Computed values

When ScRhGaAl4 (P4/mmm) is calculated with r2SCAN, the volume is 16.7 Å3/atom.
We ran r2SCAN on CrRh6Ir (P4/mmm) and found that its volume is 13.7 Å3/atom.
We ran r2SCAN on Pd3Sb (I4/mmm) and found that its volume is 16.3 Å3/atom.
We ran r2SCAN on LiNpSb2O8 (Cmmm) and found that its volume is 12.6 Å3/atom.
When RbLiMgPo2 (I-4m2) is calculated with r²SCAN+rVV10, the volume is 33.6 Å3/atom.
We ran r²SCAN+rVV10 on Sr2SnS4 (Pnma) and found that its volume is 30.1 Å3/atom. Experimentally, Sr2SnS4 (Ama2) has a volume of 26.61 Å³/atom (diffraction).
When CaCd2Sb2 (P-3m1) is calculated with r²SCAN+rVV10, the volume is 28.4 Å3/atom. When it is measured, the volume is 28.44 Å³/atom (diffraction).
When TaMn2Ga5 (I4/mmm) is calculated with r2SCAN, the volume is 14.7 Å3/atom.
We ran r2SCAN on La3In2Ge (P-3m1) and found that its volume is 29.2 Å3/atom.
We ran r2SCAN on BaPtSi4 (C2/m) and found that its volume is 20.2 Å3/atom.
When La2RhIr3Si4 (P-4m2) is calculated with r2SCAN, the volume is 17.6 Å3/atom.
When Ca3Be6(B3O10)(BO3)2F (P63/m) is calculated with r2SCAN, the volume is 8.7 Å3/atom. Experiment gives it a volume of 8.70 Å³/atom (153 K, diffraction).
We ran r2SCAN on Hf2NiP2 (P63/mmc) and found that its volume is 15.5 Å3/atom.
We ran r2SCAN on NaGe2BO6 (C2/c) and found that its volume is 12.1 Å3/atom.
When Lu5Ga3O (I4/mcm) is calculated with r2SCAN, the volume is 21.2 Å3/atom.
We ran r²SCAN+rVV10 on ordered W0.25Mo0.75TeSe (P3m1) and found that its volume is 23.0 Å3/atom.
When La2RhPtP2 (P-6m2) is calculated with r2SCAN, the volume is 20.9 Å3/atom.
We ran r2SCAN on CuSbSe (Pnma) and found that its volume is 24.8 Å3/atom.
We ran r²SCAN+U on Fe9Ti3O16 (Pnnm) and found that its volume is 11.1 Å3/atom.
When HfZrAsP (P63mc) is calculated with r2SCAN, the volume is 19.1 Å3/atom.
When Ba2PdAu3 (Pmm2) is calculated with r2SCAN, the volume is 27.9 Å3/atom.
We ran r2SCAN on NaPrS2 (R-3m) and found that its volume is 24.9 Å3/atom.
When Ti2Ru3Sb2 (R3m) is calculated with r2SCAN, the volume is 16.8 Å3/atom.
We ran r2SCAN on BaCuZn (C2/m) and found that its volume is 25.1 Å3/atom.
We ran r2SCAN on CaNi2Al8 (Pbam) and found that its volume is 16.1 Å3/atom.
When IrAgZn4 (C2/m) is calculated with r2SCAN, the volume is 14.4 Å3/atom.
When Hf2ZrZn6 (P6/mmm) is calculated with r2SCAN, the volume is 16.7 Å3/atom.
We ran r2SCAN on terbium oxytelluride (Tb2O2Te) (I4/mmm) and found that its volume is 19.3 Å3/atom. Measurements on it find a volume of 19.32 Å³/atom (diffraction).
When La2NiAu (Pmn21) is calculated with r2SCAN, the volume is 25.4 Å3/atom.
We ran r2SCAN on Pd2ScO4 (I41/a) and found that its volume is 10.8 Å3/atom.
We ran r²SCAN+rVV10 on MgInTe2 (R-3m) and found that its volume is 28.0 Å3/atom.
We ran r2SCAN on Rb2NpW3O12 (R-3m) and found that its volume is 16.3 Å3/atom.